We ran PBEsol on Ti<sub>6</sub>BSi<sub>2</sub> (P-62m, #189) ((0001)-plane biaxial strain: +1.6%, cell clamped out of plane) and found that its mean distance to the nearest neighbour is 2.504 Å, its shortest distance from B to its first shell of neighbours is 2.312 Å and its longest distance from B to its first shell of neighbours is 2.312 Å.
We ran MACE-MPA-0 (machine-learned potential) on PbCaTi2O6 (Cmcm) and found that its volume is 12 Å³ per atom.
When TaWSe<sub>3</sub>Te (P3m1, #156) (under uniaxial strain of -2.4% in the [11-20] direction, other dimensions fixed) is calculated with LDA, the density of states within about 0.2 eV of the Fermi level is 0.709 states/eV per atom, the energy relative to the unstrained cell is 5.643 meV/atom and the uniaxial stress, positive in tension is -2.924 GPa.
We ran vdW-DF-C09 on FeMoPBi (Pm) (on the lattice of FeMoPSb) and found that its density of states within about 0.2 eV of the Fermi level is 0.712 states/eV per atom, its spin polarisation near the Fermi level is -17.60 % and its largest spin moment on one atom is 0.359 μB.
When ScLa<sub>3</sub>O<sub>6</sub> (R-3, #148) is calculated with HSE06, the calculated band gap is 5.6 eV.
When CuGdLaO<sub>4</sub> (I4mm, #107) ((001) biaxial strain, ε = -0.75%) is calculated with MACE-MPA-0 (machine-learned potential), the volume is 14 Å³ per atom.
When MoCrN<sub>2</sub> (P6<sub>3</sub>/mmc, #194) ((0001) biaxial strain, ε = +2.4%) is calculated with PBEsol, the strain normal to the (0001) plane is -1.273 %.
We ran rigid-ion Morse (force field) on Zr<sub>3</sub>SrBa<sub>2</sub>O<sub>9</sub> (Pmm2, #25) (remark: doubtful) and found that its lowest optical phonon at the zone centre (negative if imaginary) is 69.76 cm⁻¹.
When KCsNO<sub>8</sub>I (I-4m2, #119) is calculated with PBE, the lattice constant a is 5.835 Å, the lattice constant c is 13.78 Å, the density is 3.121 g/cm³, the mean distance to the nearest neighbour is 1.818 Å, the shortest distance from Cs to its first shell of neighbours is 3.221 Å and the longest distance from Cs to its first shell of neighbours is 3.398 Å.
When Fe2PtPdNi8 (Pm) (-4.5% uniaxial strain along [001]) is calculated with PBE, the calculated band gap is 0.0 eV.
Measurements on CdS (P63mc) find a shear modulus of 15 GPa (hexagonal, polycrystal, 293 K), a Young's modulus of 45 GPa, a C11 of 84.3 GPa (wurtzite), a C12 of 52.1 GPa (hexagonal (6mm), single crystal) and a C13 of 46.2 GPa (single crystal, 298 K). We ran PBE on wurtzite cadmium sulfide and found that its shear modulus (Hill average) is 17.18 GPa, its Young's modulus (Hill average) is 46.59 GPa, its elastic constant C11 is 78.46 GPa, its elastic constant C12 is 45.17 GPa and its elastic constant C13 is 37.86 GPa.
We ran PBE on ordered Sc<sub>0.75</sub>Al<sub>0.25</sub>N (R-3m, #166) ((10-10) biaxial strain, ε = +0.75%) and found that its volume is 11 Å³ per atom.
Experimentally, In0.75Ga0.25P (P63mc) has a band gap of 1.6 eV (nanostructure, 10 K, photoluminescence assigned to band-to-band emission). When ordered In<sub>0.75</sub>Ga<sub>0.25</sub>P (R3m, #160) (under uniaxial strain of +3% in the [0001] direction, other dimensions fixed) is calculated with PBEsol, the calculated band gap is 0.3 eV.
We ran optB86b-vdW on Nb3SnS8 (Imm2) (remark: doubtful) and found that its density of states within about 0.4 eV of the Fermi level is 0.567 states/eV per atom.
We ran r2SCAN on YSc2AlN4 (I-4m2) (+1.5% uniaxial strain along [100]) and found that its calculated smallest direct gap is 0.840 eV.
When TiP-type zirconium monoarsenide is calculated with PBEsol, the lowest optical phonon at the zone centre (negative if imaginary) is 95.51 cm⁻¹.
When NaLaAu4O8 (I-4) is calculated with MACE-MPA-0+D3(BJ) (machine-learned potential), the formation energy is -1.1 eV per atom.
When SnAl<sub>2</sub>MgO<sub>6</sub> (R32, #155) (under 8 GPa pressure) is calculated with rigid-ion Morse (force field), the volume is 9 Å³ per atom.
When an atomically thin sheet of tin monoxide (SnO) (biaxial in-plane strain ε = +1%) is calculated with SevenNet-l3i5 (machine-learned potential), the energy relative to the unstrained cell is 1.639 meV/atom and the mean in-plane stress, positive in tension is 0.681 N/m.
We ran MEAM (force field) on MnFe2CoNi8 (C2/m) (+1% uniaxial strain along [100]) and found that its energy relative to the unstrained cell is 0.779 meV/atom and its uniaxial stress, positive in tension is 2.209 GPa.
When InGaO3 (R3c) (+1.5% biaxial strain in the (0001) plane) is calculated with PBEsol, the static dielectric constant is 16.
We ran PBE+U on KNiVO4 (R-3) and found that its largest spin moment on one atom is 1.780 μB.
We ran PET-OMat-S (machine-learned potential) on SnPbSeTe (R3m, #160) ((0001) biaxial strain, ε = -2.4%) (remark: without LO-TO splitting) and found that its highest zone-center phonon is 139 cm⁻¹.
When ordered SnW<sub>0.5</sub>Mo<sub>0.5</sub>S<sub>4</sub> (Pmm2, #25) (under uniaxial strain of -1.5% in the [100] direction) is calculated with PBE+D3(BJ), the calculated band gap is 0.0 eV.